Calculated properties

Nb$_3$Al$_8$ (No. 12) by PBE => bulk modulus K 126 GPa
2H delafossite CuGaO$_2$(10$\bar{1}$0), 5.1 Å film by B3LYP+D4 => valence band maximum below the vacuum level 5.9 eV
D03 Fe$_3$Ni, silver incorporated on the nickel sublattice (Ag$_\text{Ni}$), 1 in 8 by PBEsol => lattice parameter a 5.661 Å, mean distance between the dopant and its 8 nearest neighbours 2.528 Å, lattice volume change on a per-atom basis 1.835 %
rock-salt YN (No. 225), neutral yttrium vacancy (V$_\text{Y}$), 32-atom cell, N-rich by MACE-MPA-0 (machine-learned potential) => E$_f$ 3.9 eV
WMoSi4 (I41/amd), (001) surface, 7.8 Å film by PBE => work function φ 4.5 eV
Hf2SnSiO8 (Pmm2) by RPBE (remark: doubtful: it includes the strain energy of another functional's geometry) => E$_f$ -2.6 eV per atom
NaNO2 (Imm2), neutral Na vacancy, 32-atom cell by PBE => calculated largest spacing between adjacent energy levels near the Fermi level 1.883 eV, calculated energy gap between occupied and unoccupied states 0.000 eV; vs experiment: undoped NaNO2 (Imm2): optical gap = 3.14 eV (293 K)
LuPd3 (Pm-3m) by vdW-DF-cx (remark: doubtful) => density of states within about 0.4 eV of the Fermi energy 0.484 states/eV per atom
CsCNS(100) (No. 62), 15.9 Å film by revTPSS => valence band maximum below the vacuum level 5.6 eV
Al3GaN4 (P-43m) by r2SCAN => ω$_{max}$(Γ) of the simulation cell 723.9 1/cm, mixing energy relative to AlN and GaN in the F$\bar{4}$3m structure 0.034 meV per atom
Nb$_5$C$_2$N$_3$ (No. 187), boron incorporated on the carbon sublattice (B$_\text{C}$), 1 in 8 by PBEsol => energy of substitution 1.4 eV
TiCu (P-6m2) by PBEsol (remark: doubtful: it includes the strain energy of another functional's geometry) => E$_f$ 0.1 eV per atom; vs experiment: TiCu (P4/nmm): formation enthalpy = -22.25 kJ/mol (calorimetry)
RbAuC2N2 (R-3) by revPBE => calculated electronic band gap 3.7 eV
CrTaO4 (I41md) by HSE06 => maximum site-projected spin moment 2.463 μ_B
zinc-blende GeC (F-43m) by PBEsol0 => calculated electronic band gap 3.2 eV
YAgSe$_2$ (No. 156) by LDA => C13 52.78 GPa, C33 98.32 GPa, C44 9.09 GPa
Zn2SeS (P3m1) by PBE0+D3(BJ)-ATM => calculated electronic band gap 3.3 eV
ReNCl$_4$ (No. 79), neutral chlorine on the nitrogen site (Cl$_\text{N}$), 24-atom cell by PBE => net spin magnetization integrated over the cell 1.994 μ_B, maximum site-projected spin moment 0.702 μ_B
ordered Ga$_{0.8}$Al$_{0.2}$As(010) (No. 8), 8.2 Å film by PBE0@PBE => CBM depth below vacuum 3.4 eV
GaAlO$_3$ (No. 148) by LDA => atomic volume 9 Å^3/atom
Ba2YTaO6 (Fm-3m), (110) surface, 6.0 Å film by PBE => mean NN distance 2.122 Å, distance between the top and bottom atomic planes of the slab 5.183 Å, minimum interatomic distance 1.859 Å
ordered MoS$_{0.5}$Se$_{1.5}$ (No. 31), freestanding sheet, 1 layer by PBE+D3(BJ) => cleavage energy 0.5 J m-2
Zn$_4$TeSeO$_2$ (No. 111) by PBE => mass density 5.616 g/cc, mean NN distance 2.210 Å, lattice parameter a 5.367 Å, c 5.134 Å, mean separation ⟨d⟩ between selenium and its 4 closest neighbors 2.470 Å, mean separation ⟨d⟩ between oxygen and its 4 closest neighbors 2.109 Å
MnP-type PtSi(100), 5.6 Å film by PBEsol => density of states within about 0.2 eV of the Fermi energy 0.617 states/eV per atom